MACE-MPA-0 (machine-learned potential) predicts that PtNi2Si4 (space group R-3m, No. 166) has an energy of formation of -0.49 eV/atom.

GGA-PBEsol predicts that PrMn2SiGe (space group Cmcm, No. 63) (remark: doubtful: the run may have ended in a false, metastable or unconverged electronic or spin state) has a volume of 16.0 Å³/atom.

optB88-vdW gives Sn4S6TeSe (space group P1, No. 1) (remark: doubtful) a hole mass (harmonic mean over directions) of 0.730 m_e.

MS-PBEl predicts that A15 Ti3Ir (+3.6% isotropic strain within the (001) plane) has a volume of 16.0 Å³/atom. As measured, unstrained Ti3Ir (Pm-3n) has a volume of 15.71 Å³/atom (diffraction).

r2SCAN meta-GGA predicts that Pt4Cu (space group I4/mmm, No. 139) has a density of states within about 0.2 eV of the Fermi level of 1.473 states/eV per atom.

HSE06 hybrid DFT gives LaLu5Bi2O6 (space group Cm) (remark: doubtful: the cell and its end members may not have kept one structure) an energy of mixing from La3BiO3 and Lu3BiO3 in the C2/m structure of 23.88 meV/atom.

r2SCANh gives Rb4Na2PAs (space group P-6m2) a calculated band gap of 0.96 eV.

mTASK gives ZnGePAs (space group Cc, No. 9) a hole mass (harmonic mean over directions) of 0.206 m_e.

vdW-DF-cx gives BaSr3Ni4Si4 (space group I4mm, No. 107) (P = 4 GPa) a density of states within about 0.4 eV of the Fermi level of 0.696 states/eV per atom.

r2SCAN+D3(BJ)-ATM predicts that Zn2ScIn3O8 (space group R-3m, No. 166) has a volume of 12.4 Å³/atom.

r2SCAN meta-GGA gives InGa2AlSb4 (space group I-4, No. 82) a hole mass (harmonic mean over directions) of 0.094 m_e, a shear modulus (Hill average) of 30.57 GPa, a Young's modulus (Hill average) of 76.58 GPa, an elastic constant C11 of 80.87 GPa and an elastic constant C12 of 37.26 GPa.

r2SCAN+SOC predicts that AgInSiSe4 (space group I-4) has an energy of formation of -0.53 eV/atom.

HSE06 hybrid DFT predicts that ZnSe (space group P6422, No. 181) has a volume of 20.9 Å³/atom. Experimentally, ZnSe (F-43m) has a volume of 22.55 Å³/atom (diffraction).

GGA-PBEsol gives MnCo2AuN (space group P4/mmm, No. 123) a density of states within about 0.2 eV of the Fermi level of 0.857 states/eV per atom, a spin polarisation near the Fermi level of -32.72 %, a shear modulus (Hill average) of 92.57 GPa, a Young's modulus (Hill average) of 242.8 GPa, an elastic constant C11 of 380.6 GPa and an elastic constant C12 of 175.9 GPa.

GGA-PBEsol predicts that Sr6SnO8 (space group Fm-3m, No. 225) has a bulk modulus of 91 GPa.

DFT-LDA gives ordered Sn0.5Si0.5O2 (space group Pnc2, No. 30) a lowest optical phonon at the zone centre (negative if imaginary) of 159.0 cm⁻¹.

r2SCAN+D3(BJ) gives YHTe2 (space group P21/m, No. 11) an energy of formation of -0.97 eV/atom.

optB86b-vdW predicts that Ti3S2Se4 (space group P-3m1, No. 164) has a volume of 20.5 Å³/atom.

HISS gives PtPd3 (space group I4/mmm, No. 139) a density of states within about 0.2 eV of the Fermi level of 1.225 states/eV per atom and a mean Fermi velocity of 3.657 10⁵ m/s.

GGA-PBEsol predicts that D022 TaAl3 has a density of states within about 0.2 eV of the Fermi level of 0.169 states/eV per atom and a mean Fermi velocity of 3.278 10⁵ m/s.

optB86b-vdW predicts that LaAuZn2Ga (space group F222, No. 22) has a calculated band gap of 0.00 eV.

GGA-PBEsol gives Ti2CrFe (space group Fm-3m, No. 225) a lowest optical phonon at the zone centre (negative if imaginary) of 220.4 cm⁻¹.

MACE-MPA-0 (machine-learned potential) gives NbV2Rh3 (space group P4/mmm, No. 123) a volume of 14.5 Å³/atom.

GGA-PBEsol predicts that MgCdCu4O6 (space group Pmm2) has a volume of 10.7 Å³/atom.

GGA-PBEsol gives ZnAl2Se4 (space group P-42m, No. 111) (uniaxial strain ε = +0.75% along [110]) a calculated band gap of 2.01 eV. In the lab, unstrained ZnAl2Se4 (I-4) shows a band gap of 3.52 eV (13 K, optical energy gap).

HSE06 hybrid DFT predicts that MgTe (space group P42/mnm, No. 136) (P = 4 GPa) has a volume of 24.3 Å³/atom. As measured, MgTe (P63mc) at ambient pressure has a volume of 33.00 Å³/atom (diffraction).

MACE-MPA-0 (machine-learned potential) gives Nb5Mo (space group Cmmm, No. 65) (uniaxial strain ε = -1.2% along [010]) an energy relative to the unstrained cell of 0.158 meV/atom and a uniaxial stress, positive in tension of -0.297 GPa.

AK13 gives KAgNaIrH6 (space group F-43m) a mean electronic relative permittivity of 3.537, a long-wavelength refractive index (mean over directions) of 1.881 and a birefringence (extraordinary less ordinary index) of 0.000.

MACE-MPA-0 (machine-learned potential) predicts that TaW2Si6 (space group C222, No. 21) has a lowest optical phonon at the zone centre (negative if imaginary) of 124.8 cm⁻¹.

r2SCAN meta-GGA gives ordered Zr0.25Ti0.75Si (space group Cm, No. 8) (uniaxial strain ε = -1% along [100]) a longest distance from Zr to its first shell of neighbours of 2.867 Å and a mean transverse strain of 0.259 %.

r2SCAN meta-GGA gives Pd2Cl5F3 (space group Cm) (-1.2% biaxial strain in the (001) plane) a longest distance from Pd to its first shell of neighbours of 2.445 Å and a strain normal to the (001) plane of 1.342 %.

DFT-LDA gives NaCaBi (space group F-43m) an energy of formation of -0.71 eV/atom.